Calculated properties

Ba3PdSi [R3, #146] by r²SCAN => volume 38 Å3/atom
ErMgHg2 [Fm-3m] by r²SCAN => lowest principal value of ρe-ph at 300 K from the r2SCAN functional 9.78 micro-ohm cm, maximum-to-minimum directional resistivity ratio from the r²SCAN functional 1.00, ρph(77 K) from Ziman's formula with r2SCAN 2.11 micro-ohm cm, temperature coefficient of the phonon-limited resistivity at 300 K in r2SCAN 0.343 % per K, Drude scattering time τ at 300 K 13.2 fs, intraband plasma energy at the r2SCAN level 6.15 eV
MgBeS2 [I-42d, #122], temperature: 300 by r2SCAN+rVV10 => lattice contribution to the thermal conductivity at 300 K, maximized over direction (Boltzmann equation, r2SCAN functional) 25.51 W/(m·K), mean κ_lat at 300 K with no phonon–isotope scattering (r2SCAN phonon BTE) 25.00 W/(m·K), 4-phonon to total scattering rate ratio for heat-carrying modes (phonon BTE, r2SCAN, 300 K) 5.7 %, Λ at κ_cum/κL = 0.5 (r2SCAN phonon BTE, 300 K) 94.7 nm, a-axis lattice thermal conductivity at 300 K (r2SCAN, phonon BTE) 25.51 W/(m·K), lattice thermal conductivity along the b axis at 300 K (BTE, r2SCAN) 25.51 W/(m·K)
SiTeSe [P21/c], carriers: electrons by HSE => smallest vertical energy difference, up to 5 eV, between the electron band and the next band near the conduction band edge in HSE06 0.00 eV, limited electron m*_DOS (HSE06) 1.73 m_e
YRh4B4 [P42/nmc, #137] by anisotropic Eliashberg theory in PBEsol => anisotropic Eliashberg Tc 13.0 K; vs expt.: superconducting temperature 11.34 K
LaZnSbO [P4/nmm, #129] by r2SCAN+rVV10 => total magnetic moment per atom 0.0 μB/atom
CaNiC (101) [P42/mmc, #131] by r²SCAN => E_vac − EF 3.5 eV
CdGa2SnP4 [I-42m, #121] by r2SCAN+rVV10 => K0 78 GPa